First-principles data

| Formula | Symmetry | Case | measured | Method | Result |
|---|---|---|---|---|---|
| Ti₂PtAl | P3m1, no. 156 | - | - | PET-MAD-S 1.6 (machine-learned potential) | elastic stiffness constant C44 54.43 GPa; ν_VRH 0.393; vL (polycrystal) 4.524 km s⁻¹; transverse elastic wave velocity in the polycrystal 1.899 km s⁻¹; Debye temperature (elastic) 253.7 K |
| NaCl-type sodium hydride | - | - | - | DFT (PBEsol) | elastic stiffness constant C44 22.45 GPa; ν_VRH 0.170; vL (polycrystal) 5.956 km s⁻¹; transverse elastic wave velocity in the polycrystal 3.756 km s⁻¹; Debye temperature (elastic) 513.6 K |
| HfTi₂CN₂ | P3m1, no. 156 | - | - | PET-MAD-S 1.6 (machine-learned potential) | elastic stiffness constant C44 190.9 GPa; ν_VRH 0.222; vL (polycrystal) 7.530 km s⁻¹; transverse elastic wave velocity in the polycrystal 4.502 km s⁻¹; Debye temperature (elastic) 677.0 K |
| ordered Sc₀.₂₅Ga₀.₂₅Al₀.₅N | P4mm, no. 99 | - | - | MACE-MPA-0+D3(BJ) (machine-learned potential) | elastic stiffness constant C44 173.5 GPa; ν_VRH 0.239; vL (polycrystal) 9.124 km s⁻¹; transverse elastic wave velocity in the polycrystal 5.342 km s⁻¹; Debye temperature (elastic) 831.5 K |
| InN (indium nitride) | - | +1.5% biaxial strain parallel to (0001) | InN (P63mc): C44 = 55 GPa (film, grazing-incidence inelastic x-ray scattering) | DFT (PBEsol) | elastic stiffness constant C44 50.85 GPa; elastic strain energy 4.959 meV/atom; mean in-plane stress (negative in compression) 3.628 GPa; ν_VRH 0.309; vL (polycrystal) 5.375 km s⁻¹; transverse elastic wave velocity in the polycrystal 2.825 km s⁻¹ |
| WRuGe₂ | Fm3̄m, no. 225 | - | - | r2SCAN meta-GGA | elastic stiffness constant C44 17.84 GPa; direction-averaged ωp 6.165 eV; (ρλ)_avg over directions 6.367 10⁻¹⁶ Ω m²; ν_VRH 0.427; vL (polycrystal) 4.629 km s⁻¹; transverse elastic wave velocity in the polycrystal 1.647 km s⁻¹ |
| NbTi₃N₄ | P4/mmm, no. 123 | - | - | PET-MAD-S 1.6 (machine-learned potential) | elastic stiffness constant C44 83.50 GPa; ν_VRH 0.291; vL (polycrystal) 8.416 km s⁻¹; transverse elastic wave velocity in the polycrystal 4.570 km s⁻¹; Debye temperature (elastic) 707.5 K |
| WV₂Ru | Fm3̄m, no. 225 | - | - | DFT (PBEsol) | elastic stiffness constant C44 104.2 GPa; ν_VRH 0.301; vL (polycrystal) 6.121 km s⁻¹; transverse elastic wave velocity in the polycrystal 3.268 km s⁻¹; Debye temperature (elastic) 455.0 K |